Computed values

Cs2AlH4F [P4/mmm, No. 123] | DFT (PBEsol) | volume: 19.4 Å³ per atom
La2Ir4GeSi3 [P-4m2], -2.4% biaxial strain in the (001) plane | r2SCAN meta-GGA | strain normal to the (001) plane: 2.493 %
intermetallic Zr3Co2Cu [P4/mmm, No. 123] | MACE-MPA-0 (machine-learned potential) | volume: 16.7 Å³ per atom
Ba4As2O [I4mm, No. 107] | HSE06 hybrid DFT | computed smallest direct gap: 1.218 eV
VCo7 [P-6m2] | r2SCAN meta-GGA (remark: doubtful) | lattice constant a: 4.992 Å | lattice constant c: 4.019 Å | density: 8.870 g/cm³ | mean distance to the nearest neighbour: 2.462 Å
PdAu6Sn [I4/mmm] | HISS+SOC | density of states within about 0.2 eV of the Fermi level: 0.218 states/eV per atom
27R-SiC | GFN1-xTB (tight binding) | hole mass (harmonic mean over directions): 1.049 m_e; vs experiment: SiC (α, P63mc): hole mass 1 m_e (weighted average)
Au2HgSnS2Te2 [Fmm2], on the lattice of Ag2HgSnS2Te2 | r2SCAN meta-GGA | mean distance from the Au site to its 4 nearest neighbours: 2.655 Å
CS2 [Pbcn, No. 60] | BEEF-vdW | computed band gap: 3.19 eV
palladium arsenide (Pd2As) [Cmc21, No. 36] | r2SCAN meta-GGA | volume: 15.7 Å³ per atom; vs experiment: volume 14.98 Å³/atom (diffraction)
Ca6CrSO7 [F-43m, No. 216] | MS-PBEl (remark: doubtful: it includes the strain energy of another functional's geometry) | formation energy: -2.43 eV per atom
C3Cl3N3 [C2/c, No. 15] | rVV10 | electron effective mass: 2.14 electron masses
intermetallic Fe4Pt3Ag2 [C2/m, No. 12] | EAM (force field) | lowest optical phonon at the zone centre (negative if imaginary): 66.08 cm⁻¹
rubidium lithium copper arsenide (RbLiCuAs) [P21/m, No. 11], +2% (001) biaxial strain | HSE06 hybrid DFT | computed smallest direct gap: 1.648 eV | energy relative to the unstrained cell: 3.044 meV/atom | mean in-plane stress, positive in tension: 0.817 GPa
mercury beryllium telluride (Hg3Be2Te5) [R-3m, No. 166] | SG4 (remark: doubtful: the k-mesh, or the interpolation on it, may be too coarse) | density of states within about 0.2 eV of the Fermi level: 0.541 states/eV per atom
intermetallic Cu5Al3 [P3m1, No. 156] | PET-OMat-S (machine-learned potential) (remark: without LO-TO splitting) | highest zone-center phonon: 340 cm⁻¹